Formula, Space group, Case, Functional, Cell volume per atom [A^3/atom], measured
orthorhombic Pb3Zr2TiO9, "Amm2, No. 38", -1.5% biaxial strain in the (001) plane, DFT (PBE), 14.0, -
orthorhombic Y5Cr2B7, "Cmmm, No. 65", -, DFT (PBE), 15.8, -
Co3S4, Fd-3m, +0.8% uniaxial strain along [001], PET-MAD-S 1.6 (machine-learned potential), 14.1, unstrained Co3S4 (Fd-3m): volume 14.84 Å³/atom (diffraction)
monoclinic Mo4Re, "C2/m, No. 12", +1% biaxial strain in the (001) plane, PET-OMat-S (machine-learned potential), 15.8, -